DFT results

(100)-oriented CsF<sub>5</sub>Rb<sub>4</sub> surface (C2/m), 5.8 Å film by HSE06 => conduction band minimum below the vacuum level 1.23 eV
F<sub>4</sub>In<sub>2</sub>Pb (I4/mmm), sheet, 1 layer by vdW-DF3-opt1 => conduction band minimum below the vacuum level 2.56 eV
(10-10)-oriented AuCuO<sub>2</sub> surface (P6<sub>3</sub>/mmc), 7.7 Å film by r2SCAN => near-Fermi-level density of states (DOS, window half-width ≈ 0.2 eV) 0.419 states/eV per atom, maximum atom-resolved spin moment 0.000 μ_B
(100)-oriented MgPdSr surface (Pnma), 15.0 Å film by r2SCAN+D3(BJ)-ATM (remark: doubtful) => near-Fermi-level density of states (DOS, window half-width ≈ 0.2 eV) 0.473 states/eV per atom
CoSn (P6<sub>3</sub>/mmc) by HSE06 => computed energy band gap 0.00 eV [observed: CoSn (P6/mmm): band gap = 0 eV (metallic, no gap)]
B-vanadium pentoxide by r2SCAN+rVV10 => computed largest eigenvalue gap in the neighborhood of the Fermi level 1.636 eV, computed gap between the highest occupied and lowest unoccupied levels 1.636 eV [observed: V2O5 (orthorhombic layered (Pmmn)): optical gap = 2.38 eV (optical reflectance)]
CrAuSe4 (P2/m), Nb substituting for Cr, 1 in 4 by WC (remark: doubtful: it includes the strain energy of another functional's geometry) => substitution energy -0.06 eV
CaIn2PbBr6 (R3), neutral Br vacancy (site 1 of 2), 30-atom cell, from the pure elements by r2SCAN => ΔE<sub>f</sub> 3.29 eV
ScOCl (scandium oxychloride) (Pmmn), sheet, 2 layers by HSE06+D3 => computed minimum direct energy gap 6.054 eV
MoV3Se8 (Pm), neutral B interstitial, 24-atom cell, from the pure elements by SOGGA (remark: doubtful: it includes the strain energy of another functional's geometry) => ΔE<sub>f</sub> 0.52 eV
Ca2Ir2Al3 (C2/m) by PBEsol => ΔE<sub>f</sub> -0.67 eV per atom
(10-10)-oriented AlHfPt surface (P-62m), 6.1 Å film by vdW-DF2 => computed energy band gap 0.00 eV
FeGe<sub>2</sub>RuSr (I-4m2) by PBEsol => near-Fermi-level density of states (DOS, window half-width ≈ 0.4 eV) 0.746 states/eV per atom, spin polarization near the Fermi level -46.84 %, maximum atom-resolved spin moment 1.714 μ_B
IrPdSi2 (Pmc21), (010) surface, 12.1 Å film by HSEsol => near-Fermi-level density of states (DOS, window half-width ≈ 0.2 eV) 0.149 states/eV per atom
AlAuTi, (11-20) film, about 9 Å thick, with In for the outermost Al by PBEsol => mean distance to the closest neighbouring atom 2.663 Å, vertical distance between the top and bottom atoms 7.548 Å, separation between a replacement atom and the closest atom in the rest of the thin film 2.773 Å
InIrO<sub>4</sub> (I4<sub>1</sub>md) by PBEsol => incompressibility 209 GPa
(100)-oriented Al<sub>3</sub>Ru<sub>4</sub>W surface (I4/mmm), 6.4 Å film by HSE06 => vacuum work function 4.81 eV
Ni2B (I4/mcm), Sb substituting for Ni, 1 in 16 by rMS-RPBEl => near-Fermi-level density of states (DOS, window half-width ≈ 0.4 eV) 0.497 states/eV per atom
PbS<sub>4</sub>Zn<sub>3</sub> (Pm-3m) by WC (remark: doubtful: it includes the strain energy of another functional's geometry) => enthalpy of mixing ΔH<sub>mix</sub> from the Fm-3m end members PbS and ZnS 164.4 meV atom⁻¹
CSi<sub>4</sub> (C2/m), neutral Si monovacancy (site 3 of 4), 30-atom cell, Si-rich by WC (remark: doubtful: it includes the strain energy of another functional's geometry) => ΔE<sub>f</sub> 0.67 eV
Mg3ZnO4 (Imm2), neutral O vacancy (site 1 of 3), 32-atom cell, from the pure elements by r2SCAN => ΔE<sub>f</sub> 5.44 eV
(110)-oriented CuNi<sub>2</sub>Ti surface (P4/mmm), 4.3 Å film by HSE12 => vacuum work function 4.33 eV
MoS<sub>8</sub>SnZr<sub>2</sub> (C2/m), neutral S monovacancy (next to 1 Sn and 2 Zr), 24-atom cell by r2SCAN => average outward displacement of the defect's nearest neighbors 0.136 Å, maximum host-atom displacement 0.383 Å
SrGeF6 (Fm-3m), (110) surface, 8.9 Å film by HISS => computed minimum direct energy gap 7.861 eV
AlAs<sub>4</sub>Ga<sub>5</sub>Sb<sub>2</sub> (Pmm2), In atom occupying a Ga lattice site (site 2 of 5), 1 in 10 by PBEsol => computed gap between the highest occupied and lowest unoccupied levels 0.097 eV
TiTa8 (I4/mmm), (100) surface, 9.8 Å film by HSE06 (remark: doubtful: it includes the strain energy of another functional's geometry) => surface energy 2.57 J/m^2
Al<sub>9</sub>Mg<sub>5</sub> (R-3m), neutral Al monovacancy (site 3 of 3), 56-atom cell by HISS => near-Fermi-level density of states (DOS, window half-width ≈ 0.4 eV) 0.346 states/eV per atom
Nb6CuP2 (P-62m) by r2SCAN => V/N 16.0 A^3/atom
MnNiS4, P substituting for S (next to 1 Mn and 2 Ni) in a sheet, 1 in 24 by HSE06 (remark: doubtful) => conduction band minimum below the vacuum level 5.46 eV
(100)-oriented GeIrMg surface (P4/nmm), 6.1 Å film by TM => vacuum work function 4.33 eV
Cu<sub>2</sub>GeO<sub>4</sub> (C2/c), Fe atom occupying a Cu lattice site, 1 in 8 by r2SCAN (remark: doubtful: the moment doesn't fit the electron count, so bands are partly filled on this k-mesh) => net spin magnetisation per cell 3.528 μ_B, maximum atom-resolved spin moment 3.752 μ_B
HfS<sub>2</sub>Se<sub>2</sub>Ti (C2/m), sheet, 4 layers by SCAN+rVV10 => ionisation energy 5.82 eV